1. LiZn₂BO₄ (I4̄2m): r²SCAN average volume per atom 9.5 A^3/atom
2. CeP₅ (P2₁/m): r²SCAN average volume per atom 21.2 A^3/atom
3. Ag₂BaSnTe₄ (I222): r2SCAN+rVV10 average volume per atom 33.5 A^3/atom
4. Zn₃PF₃ (I4mm): r2SCAN+rVV10 average volume per atom 15.1 A^3/atom
5. LiCaGa₃ (R3̄m): r²SCAN average volume per atom 18.6 A^3/atom
6. KNaLuF₅ (P1̄): r2SCAN+rVV10 average volume per atom 14.6 A^3/atom
7. PtHfSe₂S₂ (R3̄m): r2SCAN+D4 average volume per atom 23.1 A^3/atom
8. CaCu2Si (P63/mmc): r²SCAN average volume per atom 17.7 A^3/atom
9. Sr₂HfS₄ (I4/mmm): r2SCAN+rVV10 average volume per atom 25.6 A^3/atom
10. Pt₃Be (P4/mmm): r²SCAN average volume per atom 13.3 A^3/atom
11. NaMn2AuP2 (I4mm): HSE06 average volume per atom 21.8 A^3/atom
12. trigonal potassium lithium sulfate: r²SCAN average volume per atom 14.1 A^3/atom [experiment: KLiSO4 (P63): volume 14.12 Å³/atom (diffraction)]
13. Zr5Pb3Se (P63/mcm): r²SCAN average volume per atom 22.4 A^3/atom
14. CsLi₂TlI₄ (P4̄m2): r²SCAN average volume per atom 38.1 A^3/atom
15. AuBSe2 (Ibam): r2SCAN+rVV10 average volume per atom 20.1 A^3/atom
16. Ni3GaAl3Si2 (I-4m2): r²SCAN average volume per atom 14.1 A^3/atom
17. Ni₂InSb (P6̄m2): r²SCAN average volume per atom 17.1 A^3/atom
18. Cu₂O (copper(I) oxide) (Pn3̄m): r²SCAN average volume per atom 12.8 A^3/atom [experiment: volume 12.96 Å³/atom (diffraction)]
19. PrRh₂IrB₂ (Cccm): r2SCAN+rVV10 average volume per atom 13.5 A^3/atom
20. Ga₂PSe (P3̄m1): rev-vdW-DF2 average volume per atom 23.0 A^3/atom
21. ScZn₉Sb₂ (P321): r2SCAN+rVV10 average volume per atom 18.2 A^3/atom
22. KCu₂Ge (R3̄m): r²SCAN average volume per atom 22.5 A^3/atom
23. ThHf₃O₈ (P4̄2m): r²SCAN average volume per atom 12.1 A^3/atom
24. PbZrS₃ (Pnma): r2SCAN+rVV10 average volume per atom 23.2 A^3/atom [experiment: volume 23.63 Å³/atom (diffraction)]
25. ZnTeO₄ (P2/c): HSE06 average volume per atom 11.2 A^3/atom
26. PbCl2-type barium fluoride: r2SCAN+rVV10 average volume per atom 17.5 A^3/atom [experiment: BaF2 (Fm-3m): volume 19.86 Å³/atom (diffraction)]
27. Y2Br3 (C2/m): r2SCAN+rVV10 average volume per atom 29.5 A^3/atom
28. Li₂B₂Se₅ (Cmme): r²SCAN average volume per atom 23.8 A^3/atom [experiment: Li2B2Se5 (C2/c): volume 18.25 Å³/atom (diffraction)]
29. CsLa₂Te₃ (P6̄m2): BEEF-vdW average volume per atom 41.9 A^3/atom
30. GeO₂ (germania) (P3̄1m): r²SCAN average volume per atom 9.1 A^3/atom [experiment: GeO2 (P42/mnm): volume 9.26 Å³/atom (diffraction)]
31. RbAlSiTe₄ (C2/c): r2SCAN+rVV10 average volume per atom 40.4 A^3/atom
32. CaLa₂GeBr₄ (P3̄m1): r2SCAN+rVV10 average volume per atom 33.1 A^3/atom